When hexagonal CsBC [P-6m2] is calculated with DFT (r2SCAN), the volume is 15.2 Å³ per atom.
We ran DFT (r2SCAN) on monoclinic LiAl2S3I [Cm] and found that its volume is 23.8 Å³ per atom.
In experiments on Nb3Ge (Pm-3n), the volume is 17.25 Å³/atom (diffraction). We ran DFT (PBEsol) on A15 Nb3Ge [Pm-3n] and found that its volume is 16.6 Å³ per atom.
Experiment gives unstrained SiO2 (P42/mnm) a volume of 7.75 Å³/atom (diffraction). When stishovite (silica) [P42/mnm] (-3% uniaxial strain along [100]) is calculated with SCAN, the volume is 7.7 Å³ per atom.
When hexagonal TiMoInC [P63mc] is calculated with hybrid DFT (HSE06), the volume is 14.5 Å³ per atom.
We ran DFT (LDA) on monoclinic ZrSn2Se6 [C2/m] and found that its volume is 24.6 Å³ per atom.
When monoclinic Ca2Cd3Se4Te [Cm] (+0.75% uniaxial strain along [100]) is calculated with DFT (r2SCAN), the volume is 25.6 Å³ per atom.
We ran DFT (PBEsol) on tetragonal Pb4CdS5 [I4] and found that its volume is 24.6 Å³ per atom.
When monoclinic LaBiO2Se [P21/m] (-3% uniaxial strain along [001]) is calculated with DFT (r2SCAN), the volume is 21.0 Å³ per atom.
We ran MACE-MPA-0 (machine-learned potential) on Ni2Pd7 [Fmmm] and found that its volume is 14.5 Å³ per atom.
We ran AM05 on Zr4AlAsN2 [P-6m2] and found that its volume is 15.8 Å³ per atom.
We ran DFT (r2SCAN) on K2LaYO4 [P2/m] and found that its volume is 17.3 Å³ per atom.
When trigonal CsCu3SSe [P3m1] is calculated with DFT (r2SCAN), the volume is 28.5 Å³ per atom.
When trigonal BaCa2P2 [P-3m1] (+1.5% uniaxial strain along [11-20]) is calculated with DFT (r2SCAN), the volume is 31.1 Å³ per atom.
When tetragonal MgZn8 [I4/mmm] is calculated with DFT (PBEsol), the volume is 14.7 Å³ per atom.
When SiGe7 [P-4m2] (-1% uniaxial strain along [110]) is calculated with Tersoff (force field), the volume is 22.2 Å³ per atom.
We ran PET-MAD-S 1.6+D3(BJ) (machine-learned potential) on FrBe2BO3F2 [R32] and found that its volume is 14.0 Å³ per atom.
We ran hybrid DFT (HSE06) on trigonal VNb3CN3 [P3m1] and found that its volume is 10.3 Å³ per atom.
When TiPd7 [Fm-3m] is calculated with DFT (PBEsol), the volume is 14.5 Å³ per atom.
We ran PET-OMAD-S (machine-learned potential) on tetragonal AgGa3 [P4/mmm] and found that its volume is 17.3 Å³ per atom.
We ran r2SCAN+SOC on Ti4CN3 [P-3m1] and found that its volume is 9.7 Å³ per atom.
When cubic CrMn2Ni [Fm-3m] (+3.6% biaxial strain in the (001) plane) is calculated with optPBE-vdW (remark: doubtful), the volume is 12.3 Å³ per atom.
When cubic manganese hexafluorozirconate (-1% biaxial strain in the (001) plane) is calculated with hybrid DFT (HSE06), the volume is 17.3 Å³ per atom.
We ran r2SCAN+D3(BJ)-ATM on tetragonal CsRb2VO4 [I-42m] (at 2.5 GPa) and found that its volume is 20.2 Å³ per atom.